DFT results

formula & space group & case & method & remark & volume [Å³/atom] & observed \\
\hline
Pb2BiTaO6 & R-3 & - & MACE-MPA-0 (machine-learned potential) & - & 15.6 & - \\
YTaCu$_2$Si$_4$ & P4mm, No. 99 & +1.6% isotropic strain within the (110) plane & PBE & - & 16.4 & - \\
Pd8GeSi3 & Imm2 & at 4 GPa & PBEsol & - & 13.9 & - \\
HfSnSe$_3$Te & Cm, No. 8 & - & PBE+D3(BJ) & - & 26.8 & - \\
YAl$_4$N$_5$ & C2/m, No. 12 & - & r2SCAN+D3(BJ) & - & 9.7 & - \\
hexagonal-diamond Ge & - & - & PBE & - & 23.9 & Ge (Fd-3m): volume = 22.64 Å³/atom (298 K, diffraction) \\
SnGeSi$_2$O$_8$ & Pm, No. 6 & -1.5% isotropic strain within the (001) plane & rigid-ion Morse (force field) & - & 9.3 & - \\
HfZrTi$_2$O$_8$ & Pm, No. 6 & - & PET-OMat-S (machine-learned potential) & - & 19.0 & - \\
WMoSe$_2$Te$_2$ & Pm, No. 6 & ε_[100] = +1%, uniaxial & rev-vdW-DF2 & - & 23.5 & - \\
TaNb$_2$AsP$_2$ & Cm, No. 8 & ε_[100] = -1%, uniaxial & PET-OMat-S (machine-learned potential) & - & 16.5 & - \\
Sn$_3$Si$_5$ & Cm, No. 8 & ε_[100] = -3.6%, uniaxial & PET-OMat-S (machine-learned potential) & - & 25.0 & - \\
In2Si2O7 & C2/m & -1.5% biaxial strain in the (100) plane & PET-OMat-S (machine-learned potential) & - & 12.2 & unstrained In2Si2O7 (C2/m): volume = 11.89 Å³/atom (300 K, diffraction) \\
InGaCl$_2$Br$_2$ & C2/m, No. 12 & -1% isotropic strain within the (100) plane & LDA & - & 24.6 & - \\
AlN & - & -0.8% isotropic strain within the (10-10) plane & MEAM (force field) & - & 10.4 & unstrained AlN (P63mc): volume = 10.43 Å³/atom (diffraction) \\
ScSbSe$_2$Te & R3m, No. 160 & - & LDA & - & 26.0 & - \\
HfSn$_3$S$_8$ & P-3m1, No. 164 & - & PBE+D3(BJ) & - & 22.4 & - \\
MgAg2 & C2/m & - & PET-OMAD-S (machine-learned potential) & - & 17.4 & - \\
PbCd$_3$Se$_2$Te$_2$ & Cm, No. 8 & - & MACE-MPA-0 (machine-learned potential) & - & 35.0 & - \\
TaW$_4$Mo$_3$ & Cmmm, No. 65 & - & PET-OMat-S (machine-learned potential) & - & 16.2 & - \\
VMoN2 & P4/mmm & - & LDA & - & 9.1 & - \\
LaRu$_4$P$_{12}$ & Im-3, No. 204 & ε_[001] = -0.5%, uniaxial & r2SCAN & - & 15.5 & - \\
Ti$_2$CrCN$_2$ & P3m1, No. 156 & - & PBE & - & 9.5 & - \\
TiO$_2$-B & - & - & GFN1-xTB (tight binding) & - & 10.6 & TiO2 (P42/mnm): volume = 10.41 Å³/atom (diffraction) \\
WZrSSe$_3$ & P3m1, No. 156 & - & GFN1-xTB (tight binding) & doubtful: it relaxed to a cell whose proportions differ from the given one's by over 8% & 20.8 & - \\